{"formula": "InSbSe3", "sg": "R3m, No. 160", "xc": "HSE06@PBE", "calculated band gap [eV]": 0.74, "measured": "InSbSe3 (Pnma): band gap 0.92 eV (optical measurement)"}
{"formula": "ordered Ga0.5Al0.5Sb(010) slab", "sg": "Pmc2_1, No. 26", "case": "d_slab = 7.5 Å", "xc": "GGA-PBEsol", "calculated Eg (direct) [eV]": 0.745}
{"formula": "MnGaSn(100) slab", "sg": "P4/nmm, No. 129", "case": "d_slab = 8.1 Å", "xc": "MACE-MPA-0 (machine-learned potential)", "surface energy γ [J/m^2]": 0.84}
{"formula": "Hf2Zr3N5", "sg": "C2/m", "xc": "SevenNet-0 (machine-learned potential)", "shear modulus (VRH average) [GPa]": 97.57, "isotropic Young's modulus in the Voigt–Reuss–Hill (VRH) scheme [GPa]": 261.0, "Poisson's ratio (Voigt–Reuss–Hill average)": 0.338}
{"formula": "InGa5Te6", "sg": "Cm, No. 8", "case": "neutral In on the Ga site (InGa) (site 2 of 5), 36-atom cell, chemical potentials of the pure elements", "xc": "DFT-LDA", "remark": "doubtful: it includes the strain energy of another functional's geometry", "defect formation energy [eV]": 0.13}
{"formula": "GdScO3(100) slab", "sg": "Pnma, No. 62", "case": "d_slab = 8.7 Å", "xc": "GGA-PBE", "ionisation energy [eV]": 5.72}
{"formula": "InP", "case": "(001) film, about 14 Å thick, with B for the outermost In", "xc": "GGA-PBE", "calculated band gap [eV]": 0.00}
{"formula": "MnP-type NiSi(001) slab", "case": "d_slab = 8.4 Å", "xc": "GGA-PBE", "density of states N(E) averaged over approximately EF ± 0.2 eV [states/eV per atom]": 0.471}
{"formula": "ordered Ge0.25Si0.75(11-20) slab", "sg": "R3m, No. 160", "case": "7.8 Å layer with hydrogen surface passivation", "xc": "GGA-PBEsol", "ionisation energy [eV]": 4.63}
{"formula": "Si2GeC(010) slab", "sg": "Cm, No. 8", "case": "d_slab = 8.6 Å", "xc": "PET-OMAD-S (machine-learned potential)", "surface energy γ [J/m^2]": 0.89}
{"formula": "WMo2Si6(001) slab", "sg": "C222, No. 21", "case": "d_slab = 19.7 Å", "xc": "revPBE", "vacuum work function [eV]": 4.33}
{"formula": "ordered Sn0.25Ge0.25Si0.5O2", "sg": "Pm, No. 6", "case": "Bi replacing Sn (BiSn), 1 out of 4", "xc": "PBE0", "remark": "doubtful", "net magnetic moment of the simulation cell (spin only) [Bohr magnetons]": 0.500, "highest spin magnetic moment among all atomic sites [Bohr magnetons]": 0.092}
{"formula": "ordered InAs0.8Sb0.2", "sg": "Cm, No. 8", "xc": "PET-MAD-S 1.6+D3(BJ) (machine-learned potential)", "B0 [GPa]": 54}
{"formula": "LuTiSi", "sg": "P4/nmm, No. 129", "xc": "r²SCAN", "density of states N(E) averaged over approximately EF ± 0.4 eV [states/eV per atom]": 0.800}
{"formula": "rutile GeO2(100) slab", "case": "d_slab = 11.1 Å", "xc": "GGA-PBEsol", "CBM depth below vacuum [eV]": 6.26}
{"formula": "Ti2NbN3", "sg": "Immm", "case": "(001) surface, 18.3 Å film", "xc": "GGA-PBE", "average nearest-neighbor distance ⟨dNN⟩ [Å]": 2.106, "separation of the film's two opposite outermost atomic planes [Å]": 16.81, "minimum atomic pair distance r_min [Å]": 2.010}
{"formula": "wurtzite ZnTe(10-10) slab", "case": "d_slab = 7.4 Å", "xc": "GGA-PBEsol", "CBM depth below vacuum [eV]": 3.43, "measured": "ZnTe (F-43m): electron affinity 3.5 eV (300 K)"}
{"formula": "anti-CdI2-type Ti2O", "sg": "P-3m1", "xc": "GGA-PBE", "density of states N(E) averaged over approximately EF ± 0.4 eV [states/eV per atom]": 0.432}
{"formula": "NbSiAs", "sg": "P4/nmm", "case": "(100) surface, 3.5 Å film", "xc": "r²SCAN", "remark": "doubtful: it includes the strain energy of another functional's geometry", "surface energy γ [J/m^2]": 1.90}
{"formula": "ordered Ge0.75Si0.25", "sg": "P6_3mc, No. 186", "case": "Al replacing Ge (AlGe) (next to 1 Ge and 3 Si), biaxial ε∥ = -1.6% on (0001), 16.7% Al", "xc": "BLYP", "remark": "doubtful", "net magnetic moment of the simulation cell (spin only) [Bohr magnetons]": 0.195, "highest spin magnetic moment among all atomic sites [Bohr magnetons]": 0.039}
{"formula": "SrCd", "case": "(110)-oriented slab, t ≈ 11 Å, outermost Sr atoms replaced with Ca", "xc": "LDA (VWN)", "density of states N(E) averaged over approximately EF ± 0.2 eV [states/eV per atom]": 0.849}
{"formula": "La2SnS5", "sg": "Pbam, No. 55", "xc": "r²SCAN", "remark": "doubtful", "density of states N(E) averaged over approximately EF ± 0.4 eV [states/eV per atom]": 0.034}
{"formula": "ThCo2Si2", "sg": "I4/mmm, No. 139", "case": "As replacing Si (AsSi), 1 out of 10", "xc": "GGA-PBEsol", "remark": "doubtful: the average over energy may be far from the value at the Fermi level itself, and can even change the other way", "spin polarization near the Fermi level [%]": 15.18}
{"formula": "Hf3ZrN4", "sg": "Cm", "xc": "r²SCAN", "density of states N(E) averaged over approximately EF ± 0.4 eV [states/eV per atom]": 0.237}